First-principles data

Ni2Cu5 (C2/m) (+1.2% biaxial strain in the (001) plane) was studied in GGA-PBEsol, where its unit-cell edge length a equals 8.373 Å, its cell length b equals 2.526 Å, its cell length c equals 7.366 Å, its calculated density equals 9.309 g/cm^3, its mean nearest-neighbour (NN) spacing equals 2.478 Å and its minimum first-shell coordination distance d_min of Cu equals 2.477 Å. Within r²SCAN, HgZn3Te4 (P3m1) (+3% biaxial strain in the (11-20) plane, other dimensions held) (remark: doubtful) is found to have a strain energy of 17.20 meV per atom. Within GGA-PBEsol, zinc-blende silicon carbide (+3% biaxial strain in the (110) plane, other dimensions held) (remark: without LO-TO splitting) is found to have a highest Γ-point phonon frequency of 753 cm^-1. Experimentally, unstrained SiC (3C (zinc blende), F-43m) has a highest zone-centre phonon of 797.5 cm⁻¹ (292 K, FTIR reflectance). monoclinic ordered Sb2S0.5Te2.5 (Pm) was studied in PBE+D3(BJ), where its minimum first-shell coordination distance d_min of Te equals 2.976 Å and its distance from tellurium to the furthest atom in its first coordination sphere equals 3.203 Å. Mg4As2Te (P4/mmm) was studied in GGA-PBEsol, where its V/N equals 24.7 Å^3/atom. Within TPSS, CsCl-type lithium bromide (remark: doubtful: it includes the strain energy of another functional's geometry) is found to have a relative energy (rocksalt phase = 0) of 274.5 meV per atom. Within PET-OMat-S (machine-learned potential), hexagonal titanium digermanide (P6/mmm) is found to have a formation energy per atom of -0.10 eV/atom. Within PET-OMat-S (machine-learned potential), MnGe (P213) is found to have a V/N of 13.7 Å^3/atom. double perovskite Ba2FeMoO6 (Fm-3m) (-0.75% uniaxial strain along [111]) was studied in PET-OMat-S (machine-learned potential), where its V/N equals 13.9 Å^3/atom. In experiments on unstrained Ba2FeMoO6 (Fm-3m), the volume is 13.13 Å³/atom (diffraction). Within GGA-PBEsol, orthorhombic IrMoO5 (Pmma) is found to have a formation energy per atom of -1.40 eV/atom. Within LDA, a free-standing 2D crystal of HfSnS4 (+1.5% uniaxial strain along a shortest lattice vector) is found to have a valence band maximum below the vacuum level of 6.73 eV. Within GFN1-xTB (tight binding), Cu (Fm-3m) is found to have a modulus of rigidity (Hill average) of 21.34 GPa, a polycrystalline Young's modulus (Hill) of 58.27 GPa, an elastic stiffness c11 of 89.45 GPa, an elastic stiffness c12 of 63.40 GPa, an elastic stiffness c44 of 29.70 GPa and a νH of 0.365. Experiment gives it a shear modulus of 45 GPa (approximate), a Young's modulus of 120 GPa (hard drawn), a C11 of 169 GPa (cubic, single crystal, 298 K, adiabatic), a C12 of 121.4 GPa (A1, single crystal, 298 K, adiabatic), a C44 of 75.4 GPa (single crystal, 298 K, adiabatic) and a Poisson's ratio of 0.36 (>99.95% purity).